First-principles data

K2Te (Fm-3m, cubic) / r2SCANh / volume 45.6 Å³ per atom; vs experimental value: volume = 46.50 Å³/atom (diffraction)
KZnBi2 (I4/mmm, tetragonal) / r2SCAN / volume 33.4 Å³ per atom
Ba3Cd4Zn6Al2 (I4/mmm, tetragonal) / r2SCAN / volume 23.9 Å³ per atom
MgRu2Si2 (I4/mmm, tetragonal) / PBE / volume 15.9 Å³ per atom